Calculated properties

1. TaVP2 (#164): DFT-PBEsol bulk modulus 199 GPa
2. CsKAg2O4 (C2), -3% biaxial strain in the (001) plane: DFT-PBEsol theoretical band gap 1.23 eV
3. Sr2PdZn (R3m): DFT-PBEsol density of states within about 0.2 eV of the Fermi level 0.611 states/eV per atom, shear modulus (Hill average) 10.19 GPa, Young's modulus (Hill average) 27.02 GPa, elastic constant C11 58.29 GPa, elastic constant C12 31.76 GPa, elastic constant C13 11.83 GPa
4. dolomite MgCaC2O6, +1% axial strain in the [0001] direction: vdW-DF3-opt1 volume 10.6 Å³ per atom; vs expt.: unstrained MgCaC2O6 (R-3): volume 10.67 Å³/atom (297 K, diffraction)
5. antifluorite Li2O, (110) in-plane biaxial strain of +2.4%: HSE06+BSE binding energy of the lowest direct exciton 0.924 eV, energy of the lowest bright exciton 5.883 eV, refractive index at 589 nm with excitons 1.820; vs expt.: unstrained Li2O (Fm-3m): refractive index 1.64 (at 590 nm)
6. FeSi (#221), (110) in-plane biaxial strain of -1%: DFT-HSE06 (remark: doubtful: the average over energy may be far from the value at the Fermi level itself, and can even change the other way) density of states within about 0.2 eV of the Fermi level 0.050 states/eV per atom
7. Cr3Si-type RhNb3, (001) in-plane biaxial strain of +1.5%: DFT-r2SCAN density of states within about 0.2 eV of the Fermi level 0.662 states/eV per atom, energy relative to the unstrained cell 10.23 meV/atom, mean in-plane stress, positive in tension 6.272 GPa
8. ordered Mo0.4W0.6N (#187): MS-PBEl (remark: doubtful: it includes the strain energy of another functional's geometry) formation energy -0.01 eV per atom
9. NaLiTa2S4 (P-3m1), -1.5% biaxial strain in the (0001) plane, other dimensions held: DFT-PBEsol lowest optical phonon at the zone centre (negative if imaginary) 47.99 cm⁻¹
10. BaCuPF (P4/nmm): HISS bulk modulus 66 GPa
11. Hf2Sn2O (P4/mmm): AM05 theoretical band gap 0.00 eV
12. SiAsS (P-1): HSE06+D3 (remark: without LO-TO splitting) highest zone-center phonon 558 cm⁻¹
13. MgZn4S5 (I-4): r2SCAN+D3(BJ)-ATM lowest optical phonon at the zone centre (negative if imaginary) 96.35 cm⁻¹, mean electronic relative permittivity 5.044, long-wavelength refractive index (mean over directions) 2.246, birefringence (extraordinary less ordinary index) -0.002
14. HfTlRbF6 (#149): SCAN volume 20.6 Å³ per atom
15. ordered Mg0.75Zn0.25O (#6): rigid-ion Morse (force field) volume 12.0 Å³ per atom
16. Nb2TiSi2C5 (#156): DFT (LDA) density of states within about 0.2 eV of the Fermi level 0.368 states/eV per atom
17. RbCa2TaO5 (Immm): DFT-HSE06 (remark: without LO-TO splitting) highest zone-center phonon 747 cm⁻¹
18. WCdS4 (#88): DFT-PBEsol (remark: doubtful: it relaxed to a cell whose proportions differ from the given one's by over 8%) formation energy -0.37 eV per atom
19. RbCl2F (#123): DFT-r2SCAN (remark: without LO-TO splitting) highest zone-center phonon 447 cm⁻¹
20. marcasite FeTe2 (Pnnm), at 4.5 GPa: DFT-r2SCAN lattice constant a 5.169 Å, lattice constant b 6.159 Å, lattice constant c 3.822 Å, density 8.489 g/cm³, mean distance to the nearest neighbour 2.514 Å, shortest distance from Te to its first shell of neighbours 2.514 Å; vs expt.: FeTe2 (Pnnm): a = 5.29, b = 6.27, c = 3.86 Å (on the paper's own axes); FeTe2 (Pnnm) at ambient pressure: density 8.094 g/cm³ (300 K)
21. In3BAs3Sb (#25): DFT-PBEsol lowest optical phonon at the zone centre (negative if imaginary) 30.37 cm⁻¹
22. HfMgO3 (#148): DFT-r2SCAN (remark: doubtful) hole mass (harmonic mean over directions) 2.158 m_e
23. LiAg5 (#47), lattice fixed to that of Ag5Cu: DFT-PBEsol density of states within about 0.2 eV of the Fermi level 0.258 states/eV per atom
24. Sc3La2P4As (#44), biaxially strained by +2.4% in the (010) plane, cell otherwise fixed: CHGNet 0.3.0 (machine-learned potential) lowest optical phonon at the zone centre (negative if imaginary) 42.35 cm⁻¹
25. Zr2S3Se (P-3m1): MACE-MPA-0+D3(BJ) (machine-learned potential) volume 22.7 Å³ per atom
26. TiTa2NbC4 (Pmm2): optPBE-vdW density of states within about 0.2 eV of the Fermi level 0.350 states/eV per atom
27. ordered In0.75Ga0.25 (#221): WC (remark: doubtful) mean Fermi velocity 11.20 10⁵ m/s
28. Zn4AsPN6 (#8): r2SCAN+D4 mean electronic relative permittivity 5.327, long-wavelength refractive index (mean over directions) 2.308
29. ordered ZnS0.4Se0.4Te0.2 (#160): DFT (LDA) (remark: doubtful: the gap is so narrow that the bands may be inverted) electron effective mass 0.10 electron masses
30. chalcopyrite MgSiAs2 (I-42d), -3% biaxial strain in the (001) plane: DFT-r2SCAN theoretical band gap 1.83 eV; vs expt.: unstrained MgSiAs2 (I-42d): band gap 1.83 eV
31. Sn6O (#162): DFT-HSE06 lowest optical phonon at the zone centre (negative if imaginary) -175.8 cm⁻¹
32. GaLi2Rh (#123): SCAN density of states within about 0.2 eV of the Fermi level 0.353 states/eV per atom, mean Fermi velocity 6.064 10⁵ m/s